{"formula": "ordered Cs0.5Na0.5BeCl3", "sg": "P1, #1", "xc": "r²SCAN+rVV10", "formation energy from the elements [eV per atom]": -1.96}
{"formula": "Th2TiIr3Al8", "sg": "Cmcm, #63", "xc": "DFT (r2SCAN)", "remark": "the magnetic order is undecided", "largest atomic magnetic moment [μB]": 0.65, "net magnetization [T]": 0.05, "absolute spin polarisation at the Fermi level [%]": 67, "ferromagnetic stabilization energy relative to the lowest competing magnetic order [meV per magnetic atom]": 2}
{"formula": "PbB2O4", "sg": "R-3", "xc": "a learned potential, harmonic, on a structure that the potential relaxed and DFT didn't", "minimum optical mode frequency at Γ from a machine-learning force field (MLFF, imaginary modes negative) [cm^-1]": 5, "highest zone-centre mode wavenumber from an ML force field neglecting LO/TO splitting [cm^-1]": 1508, "MLIP-predicted frequency of the softest cell-doubling mode (negative for an unstable mode) [cm^-1]": -12, "maximum phonon frequency (machine-learning potential) [cm^-1]": 1514}
{"formula": "Tl3CuSn2Se3S3", "sg": "P63, #173", "xc": "DFT (r2SCAN)", "computed smallest direct gap [eV]": 0.38}
{"formula": "manganese oxyhydroxide", "sg": "Pmn21, #31", "observed": "MnO(OH) (Pnma): volume 8.72 Å³/atom (diffraction)", "xc": "r²SCAN+rVV10", "mean atomic volume [A^3/atom]": 8.3}
{"formula": "K3Ga4Al5", "sg": "I-4m2", "xc": "DFT (r2SCAN)", "magnetization M [μ_B/atom]": 0.00}
{"formula": "TiFeSb", "sg": "F-43m, #216", "xc": "DFT (r2SCAN)", "transport spin polarisation P_t [%]": -92, "ω_p,min over all directions [eV]": 3.17, "maximum directional plasma frequency ω_p,max [eV]": 3.17, "product of bulk resistivity and electron mean free path [10⁻¹⁶ Ω m²]": 20.8, "ρλ figure of merit along the optimum axis [10⁻¹⁶ Ω m²]": 20.8, "ρλ figure of merit along the least favorable axis [10⁻¹⁶ Ω m²]": 20.8}
{"formula": "Cs3InGa2S6", "sg": "C2/c, #15", "xc": "r²SCAN+rVV10", "mean atomic volume [A^3/atom]": 31.3}
{"formula": "CsSmHf2O6", "sg": "Pmc21, #26", "xc": "hybrid DFT (HSE06)", "remark": "4f levels left out", "computed band gap [eV]": 5.50}
{"formula": "sodium gallate", "sg": "I-42d, #122", "xc": "DFT (r2SCAN)", "hydrostatic piezoelectric coefficient d_h [pC/N]": 0.0, "largest shear component of the piezoelectric tensor d_ij [pC/N]": 69.1, "max. thickness-shear k² [%]": 29.7}
{"formula": "LiBeBr3", "sg": "P42/mnm, #136", "xc": "r²SCAN+rVV10", "mean atomic volume [A^3/atom]": 25.8}
{"formula": "C15 CaAl2", "xc": "DFT (PBEsol)", "electrical resistivity of a square nanowire 8 nm wide at 300 K [μΩ-cm]": 26.7}
{"formula": "YTh", "sg": "P-6m2", "xc": "DFT (r2SCAN)", "formation energy from the elements [eV per atom]": 0.10}
{"formula": "Ga2GeO5", "sg": "C2/m, #12", "xc": "hybrid DFT (HSE06)", "computed smallest direct gap [eV]": 3.82}
{"formula": "YNiAl4", "sg": "Cmcm, #63", "xc": "DFT (r2SCAN)", "r2SCAN electron-phonon resistivity at 300 K in the lowest-resistivity direction [μΩ-cm]": 12.02, "resistivity anisotropy ρ_max/ρ_min (r2SCAN)": 3.3, "Ziman resistivity ρ_e-ph at T = 77 K (r²SCAN) [μΩ-cm]": 2.15, "temperature coefficient of the phonon-limited resistivity at 300 K [% per K]": 0.383, "τ_Drude (300 K, r2SCAN) [fs]": 14.2, "plasma energy ħω_p (r2SCAN) [eV]": 4.40}
{"formula": "YZr2", "sg": "Cmcm, #63", "xc": "DFT (r2SCAN)", "mean atomic volume [A^3/atom]": 26.2}
{"formula": "BaAlSiH", "sg": "P3m1, #156", "xc": "hybrid DFT (HSE06)", "computed smallest direct gap [eV]": 1.67, "mass density [g/cm^3]": 3.83}
{"formula": "Zn3SeS2", "sg": "Pmn21, #31", "xc": "DFT (r2SCAN)", "VB1–VB2 splitting at the VBM [eV]": 0.49}
{"formula": "sodium thiocyanate", "sg": "Pmn21, #31", "observed": "NaSCN (thiocyanate, Pnma): formation enthalpy -41.73 kcal/mol (298 K)", "xc": "DFT (r2SCAN)", "formation energy from the elements [eV per atom]": -0.43}
{"formula": "Rb2TlGe3F9", "sg": "P3c1, #158", "xc": "hybrid DFT (HSE06)", "computed band gap [eV]": 5.08}
{"formula": "K2TlAsOS2", "sg": "Cm, #8", "xc": "DFT (r2SCAN)", "computed band gap [eV]": 2.42}
{"formula": "ordered Ba0.5Ca0.5CuSi", "sg": "P-3m1, #164", "xc": "DFT (r2SCAN)", "mean atomic volume [A^3/atom]": 22.5}
{"formula": "KLi2LaF6", "sg": "P4/mmm, #123", "xc": "DFT (r2SCAN)", "electronic dielectric permittivity ε_el (r2SCAN meta-GGA)": 2.40}
{"formula": "Ti2B2C", "sg": "R-3m", "xc": "DFT (r2SCAN)", "r2SCAN square-wire resistivity ρ (w = 8 nm, T = 300 K) [μΩ-cm]": 37.1}
{"formula": "yttrium platinum borocarbide", "sg": "I4/mmm, #139", "xc": "DFT (r2SCAN)", "mass density [g/cm^3]": 11.02, "formation energy with respect to competing phases [meV per atom]": 72, "Fermi-level density of states [per eV per atom]": 0.37}
{"formula": "K2ZnO2", "sg": "Ibam, #72", "xc": "hybrid DFT (HSE06)", "computed smallest direct gap [eV]": 3.81}
{"formula": "orthorhombic BaCu2Se2", "xc": "hybrid DFT (HSE06)", "magnetization M [μ_B/atom]": 0.00}
{"formula": "GeSeS", "sg": "Pmmn, #59", "xc": "r²SCAN+rVV10", "magnetization M [μ_B/atom]": 0.00}
{"formula": "HfAs2", "sg": "Pnma", "xc": "r²SCAN+rVV10", "planar-surface α_s [%]": 48, "plasmonic figure of merit −ε′/ε″ at 633 nm": 0.00, "reflectance at 633 nm [%]": 49, "light transmittance τ_v of a layer of thickness 10 nm under daylight illumination [%]": 20, "difference in reflectivity between polarization directions at a wavelength of 633 nm [points]": 3}
{"formula": "BaPtSi3", "sg": "I4mm, #107", "xc": "derived from r²SCAN and from Eliashberg theory (on PBEsol's linear response)", "μ₀H_c(0 K) [mT]": 8}
{"formula": "thallium hexafluorogermanate", "sg": "Fm-3m, #225", "xc": "DFT (r2SCAN)", "high-frequency dielectric constant": 2.61, "lowest zone-centre optical mode frequency [cm^-1]": 44, "maximum zone-center phonon frequency with LO-TO splitting [cm^-1]": 615}
{"formula": "PtThTe", "sg": "P4/nmm, #129", "xc": "DFT (PBE)", "formation energy from the elements [eV per atom]": -1.18}